DFT results

K3GaF6 (space group Fm-3m) by r²SCAN+rVV10 → average volume per atom 16.1 Å3/atom [observed: volume 16.26 Å³/atom (diffraction)]